First-principles data

PBEsol predicts that V$_{5}$Mn$_{6}$Ge (#65) has a cell volume per atom of 11.5 Å3/atom.

mBEEF predicts that keithconnite (Pd$_{20}$Te$_{7}$) (remark: doubtful: it includes the strain energy of another functional's geometry) has a ΔE$_{f}$ of -0.39 eV per atom.

PBEsol predicts that the point defect $\mathrm{In_{Al}}$ in Co$_{2}$AlSi$_{2}$ (#164) (1 in 9) has a substitution energy E$_{sub}$ of 2.08 eV.

PET-MAD-S 1.6 (machine-learned potential) predicts that CsKAc$_{2}$Cl$_{8}$ (#74) has a K$_{0}$ of 26 GPa.

HSE06 gives the point defect $\mathrm{W_{Mo}}$ (site 1 of 2) in calcium molybdenum oxide (#12) (25% W) a unit-cell edge length a of 11.00 angstrom, a lattice parameter b of 10.12 angstrom, a unit cell dimension c of 7.481 angstrom, an average of the 4 shortest interatomic distances from the doping site of 1.773 angstrom and a relative change in volume per atom of 0.181 %.

r²SCAN+rVV10 predicts that a neutral Nb vacancy in FeNbF6 (Fm-3m) (32-atom cell, from the pure elements) (remark: doubtful: the run may have ended in a false, metastable or unconverged electronic or spin state) has an E$_{form}$ of 6.03 eV.

HSE06 gives Ta$_{6}$Ru$_{5}$Rh (100) (#12) (18.7 Å film) a calculated bandgap energy of 0.00 eV.

r²SCAN gives TiHf$_{2}$NbO$_{8}$ (010) (#65) (10.2 Å film) a work function Φ of 3.96 eV.

MACE-MPA-0 (machine-learned potential) gives MgHg$_{3}$SeTe$_{3}$ (#25) a Voigt–Reuss–Hill shear modulus of 14.10 GPa, a Young's modulus E in the Hill approximation of 37.35 GPa, a highest Γ-point phonon frequency of the simulation cell of 228.0 1/cm, a Voigt-Reuss-Hill Poisson ratio ν$_{VRH}$ of 0.325, a polycrystalline longitudinal sound velocity of 2.890 km s⁻¹ and an aggregate shear-wave velocity V$_{S}$ of 1.472 km s⁻¹.

HISS gives a slab cut parallel to the (110) plane of AuAg$_{6}$Zn$_{2}$ (about 11 Å thick (on the ordered crystal's own axes), with In for the outermost Ag) a density of states within about 0.2 eV of the Fermi energy of 0.268 states/eV per atom.

HSE06 predicts that a neutral N vacancy (next to 4 Al) in GaAl2N3 (P31m) (36-atom cell) has a calculated width of the largest electronic gap close to E$_{F}$ of 3.704 eV and a calculated E$_{LUMO}$ − E$_{HOMO}$ of 0.000 eV. As measured, GaAl2N3 (alloy, P63mc) has a band gap of 4.87 eV (film, optical transmittance and reflectance).

r²SCAN predicts that Zr3Ti2Ag (P4/mmm) has a cell volume per atom of 20.2 Å3/atom.

r²SCAN gives Ga$_{4}$Al$_{2}$PBi$_{5}$ (#146) a density of 6.554 g/cm3, a mean nearest-neighbor separation of 2.592 angstrom, a unit-cell edge length a of 7.566 angstrom, a unit cell dimension c of 21.60 angstrom and a mean interatomic distance between bismuth and its 4 nearest neighbouring atoms of 2.742 angstrom.

HSE06 predicts that TiTa$_{2}$Nb$_{2}$ (100) (#12) (13.4 Å film) has a density of states within about 0.2 eV of the Fermi energy of 0.950 states/eV per atom.

r²SCAN predicts that the point defect $\mathrm{Sn_{In}}$ (next to 4 As) in In$_{4}$AlN$_{2}$As$_{3}$ (#8) (1 in 12) has a density of states within about 0.4 eV of the Fermi energy of 0.095 states/eV per atom.

HSEsol gives Nb$_{3}$WMo$_{2}$ (100) (#65) (9.0 Å film) (remark: doubtful: it includes the strain energy of another functional's geometry) a surface energy γ of 3.06 J/m^2.

r²SCAN gives Ti$_{5}$Co$_{6}$Zn (001) (#71) (12.4 Å film) (remark: doubtful) a calculated bandgap energy of 0.00 eV.

HISS predicts that a (001) film of FeAs (about 9 Å thick, with Bi for the outermost As) has a calculated bandgap energy of 0.00 eV.

PBEsol gives the (110) surface of TiTaNiAu (P4mm) (9.0 Å film) a surface energy γ of 2.15 J/m^2.

PBEsol predicts that a (100) film of BaPtGa3 (about 11 Å thick, with In for the outermost Ga) has a mean nearest-neighbor separation of 2.722 angstrom, a z$_{max}$ − z$_{min}$ of the atomic positions of 11.22 angstrom and a separation between a replacement atom and the closest atom in the rest of the thin film of 2.613 angstrom.

PBEsol gives In$_{2}$AlSb$_{3}$ (010) (#8) (11.5 Å film) a surface energy γ of 0.39 J/m^2.

optB88-vdW predicts that the (110) surface of HfZr4Zn5 (P4/mmm) (9.3 Å film) (remark: doubtful: it includes the strain energy of another functional's geometry) has a surface energy γ of 1.80 J/m^2.

HSE06 predicts that the (11-20) surface of MgLaCu2Ga2 (P-3m1) (8.5 Å film) (remark: doubtful: it includes the strain energy of another functional's geometry) has a surface energy γ of 1.15 J/m^2.

PBEsol gives LaMnSbO$_{6}$ (#149) (remark: doubtful) a directionally averaged hole effective mass (harmonic mean) of 3.497 mₑ.